Computed values

[HSE06] LiEuN (P42/mmc): volume in HSE06 = 16.91 Å³ per atom, coupling of the nearest spins in HSE06 (positive if ferromagnetic) = 4.32 meV, sum of one spin's couplings in HSE06 = 23 meV, Curie-Weiss temperature in HSE06 = 114 K
[HSE06] LiEuH3 (Pm-3m): volume in HSE06 = 10.56 Å³ per atom, coupling of the nearest spins in HSE06 (positive if ferromagnetic) = 2.38 meV, sum of one spin's couplings in HSE06 = 18.9 meV, Curie-Weiss temperature in HSE06 = 94 K [experiment: volume = 10.87 Å³/atom (diffraction)]